| Compound | Symmetry | Case | Method | Remark | Result | observed |
|---|---|---|---|---|---|---|
| CaPtH6 | F-43m, no. 216 | - | r²SCAN | - | net magnetic moment 0.0 μB per atom | - |
| In2S3 | Cc | no spin | r2SCAN+rVV10 | - | volume 26 Å³ per atom | In2S3 (R-3c): volume 21.83 Å³/atom (diffraction) |
| TaNb2O5 | Pm-3n | - | r²SCAN | - | volume 12 Å³ per atom | - |
| La2Fe4AlSi3 | Amm2, no. 38 | double counting: fixed, bands: pbesol, kelvin: 600 | PBEsol+DMFT at 600 K with a fixed double counting, paramagnetic | - | paramagnet's gap by DMFT 0.0 eV; mass enhancement by DMFT 2.34; electronic heat capacity coefficient γ by DMFT, per formula unit 86.9 mJ/(mol K²); paramagnet's largest lasting local moment along one axis by DMFT 1.15 μB; largest instantaneous local moment along one axis by DMFT 2.07 μB | - |
| ZrTaV2Se6 | P-1, no. 2 | - | r2SCAN+rVV10 | - | net magnetic moment 0.0 μB per atom | - |
| Y6Fe3Ni | Amm2, no. 38 | - | r²SCAN | - | shear modulus 19 GPa; Young's modulus 52 GPa | - |
| Y5C3P | C2/m, no. 12 | - | r²SCAN | - | net magnetic moment 0.0 μB per atom | - |
| SmAlSF4 | P-1, no. 2 | - | r2SCAN+rVV10 | 4f moments left out | net magnetic moment 0.0 μB per atom | - |
| SrLa2Cu3O7 | Pbam, no. 55 | - | r2SCAN+U | - | formation energy -2.3 eV per atom | - |
| Co2In2ZrTeO10 | P2_1, no. 4 | - | r2SCAN+U+rVV10 | - | density 6.53 g/cm³ | - |
| AcCo2Ni3 | Pmma | - | r²SCAN | - | net magnetic moment 0.7 μB per atom | - |
| Pt8CrO4(SO4)7 | P-4 | (103) surface, no spin | r²SCAN | may be polar | surface energy 0.8 J/m² | - |
| P2SeS4 | C2/c, no. 15 | - | r²SCAN | - | calculated band gap 2.1 eV | - |
| Cu3SnO4 | C2/m, no. 12 | - | r2SCAN+U+rVV10 | - | shear modulus 36 GPa; Young's modulus 98 GPa | - |
| Al2IrO5 | P2_1/c, no. 14 | - | r²SCAN | - | formation energy -2.4 eV per atom | - |
| ScW4B | P4/nmm, no. 129 | - | r²SCAN | - | formation energy 0.0 eV per atom | - |
| Ti2Nb7S14 | Cmcm, no. 63 | double counting: fixed, bands: pbesol, kelvin: 600 | PBEsol+DMFT at 600 K with a fixed double counting, paramagnetic | - | paramagnet's gap by DMFT 0.0 eV; mass enhancement by DMFT 2.35; electronic heat capacity coefficient γ by DMFT, per formula unit 91.6 mJ/(mol K²); paramagnet's largest lasting local moment along one axis by DMFT 0.79 μB; largest instantaneous local moment along one axis by DMFT 1.67 μB | - |
| Fe2CuGe | P4/mmm | - | r²SCAN | - | density 8.34 g/cm³; energy above competing phases 33 meV/atom; cohesive energy 4.29 eV/atom; states at Fermi level 0.44 per eV per atom | - |
| NiZn2Al | Pm, no. 6 | - | r²SCAN | - | volume 13 Å³ per atom | - |
| Sc2Sn2O5 | C2/c, no. 15 | - | r2SCAN+rVV10 | - | volume 15 Å³ per atom | - |
| Au2AgPb | Fm-3m, no. 225 | (311) facet | r2SCAN+rVV10 | perhaps lowered by a distortion | surface energy 0.9 J/m² | - |
| Mg4V7Tc5O24 | R3, no. 146 | (01-12) facet | r²SCAN | - | surface energy 1.5 J/m² | - |
| Sn2SbO6 | C2 | - | r2SCAN+rVV10 | - | formation energy -1.8 eV per atom | - |
| Cu2ScAlCr8S16 | P-4m2, no. 115 | (001) facet | r²SCAN | may be polar | surface energy 0.7 J/m² | - |